SiGe4C in P3m1, no. 156, uniaxially strained by +1.5% along [1-100] by r²SCAN+SOC -> mean atomic volume 18.9 Å³ per atom
AuAlO2 in Pna21, no. 33 by MACE-MPA-0 (machine-learned potential) -> mean atomic volume 14.4 Å³ per atom
MoTiSe2Te2 in P2/m by r²SCAN+rVV10 -> mean atomic volume 23.9 Å³ per atom
Y3ScGe4 in Cm, no. 8 by SevenNet-0 (machine-learned potential) -> mean atomic volume 22.2 Å³ per atom
Y2SiS in R-3m by PET-OMAD-S (machine-learned potential) -> mean atomic volume 22.3 Å³ per atom
AgGaC4P2N2 in Cmm2, no. 35 by PBEsol -> mean atomic volume 26.9 Å³ per atom
Cd2OS in P3m1, no. 156, at a pressure of 1 GPa by r²SCAN -> mean atomic volume 20.2 Å³ per atom
Ti3Mo2Zn in P4/mmm by LDA -> mean atomic volume 14.9 Å³ per atom
CsK2AsO4 in I-42m, no. 121, at a pressure of 5 GPa by LDA -> mean atomic volume 17.1 Å³ per atom
VNbMo6 in Amm2 by PET-OMAD-S (machine-learned potential) -> mean atomic volume 15.3 Å³ per atom
La3ZnN3 in P4/mmm, no. 123 by PET-OMat-S (machine-learned potential) -> mean atomic volume 18.3 Å³ per atom
Sn2Si3 in Imm2, no. 44, at a pressure of 6 GPa by r²SCAN+SOC -> mean atomic volume 23.7 Å³ per atom
palmierite-type Ba3Nb2O8 in R-3m, -1.6% biaxial strain in the (0001) plane by PBEsol -> mean atomic volume 16.6 Å³ per atom; vs measured: unstrained Ba3Nb2O8 (R-3m): volume = 17.29 Å³/atom (diffraction)
delafossite silver aluminate in R-3m, no. 166, at a pressure of 6 GPa by LDA -> mean atomic volume 10.3 Å³ per atom; vs measured: AgAlO2 (P63/mmc) at ambient pressure: volume = 11.09 Å³/atom (diffraction)
Ca2Pd2Mg in Immm, no. 71 by MACE-MPA-0 (machine-learned potential) -> mean atomic volume 23.1 Å³ per atom
RaMgPH in P3m1, no. 156, (0001) plane strained biaxially by +0.5% by PBEsol -> mean atomic volume 21.9 Å³ per atom
half-Heusler TiPtGe in F-43m, no. 216 by WC -> mean atomic volume 17.4 Å³ per atom
GaAl2BSb4 in R3m, no. 160 by r²SCAN -> mean atomic volume 26.5 Å³ per atom
Rb2Fe3IrAs4 in C222 by r²SCAN (remark: doubtful) -> mean atomic volume 22.5 Å³ per atom
CaCd2ZnTe4 in R3m by r²SCAN -> mean atomic volume 35.6 Å³ per atom
CsLiMgS2 in I-4m2, no. 119 by HSE06 -> mean atomic volume 25.0 Å³ per atom
RhB2 in Pmmn, no. 59 by PET-MAD-S 1.6 (machine-learned potential) -> mean atomic volume 9.2 Å³ per atom
molybdenum diselenide in P63mc, no. 186 by r²SCAN+rVV10 -> mean atomic volume 20.3 Å³ per atom
Ti4PtLi in P4/mmm, no. 123 by r²SCAN+SOC -> mean atomic volume 16.7 Å³ per atom
ScZrTi2As2 in I4mm, no. 107 by LDA -> mean atomic volume 16.7 Å³ per atom
K2Li2SeTe in P4mm by HISS -> mean atomic volume 27.1 Å³ per atom
TiNbIr6 in P4/mmm, no. 123 by r²SCAN+SOC -> mean atomic volume 14.5 Å³ per atom
WMoN2 in P3m1 by vdW-DF-cx -> mean atomic volume 11.6 Å³ per atom
HfIrRhIn in I-4m2 by rSCAN -> mean atomic volume 16.8 Å³ per atom
YLuV2O8 in I-4 by AM05 -> mean atomic volume 11.5 Å³ per atom
cadmium germanium phosphide chalcopyrite, uniaxially strained by -1% along [001] by optB88-vdW -> mean atomic volume 23.4 Å³ per atom; vs measured: unstrained CdGeP2 (I-42d): volume = 22.15 Å³/atom (diffraction)
PbTa2O6 in C2/m by MACE-MPA-0 (machine-learned potential) -> mean atomic volume 15.4 Å³ per atom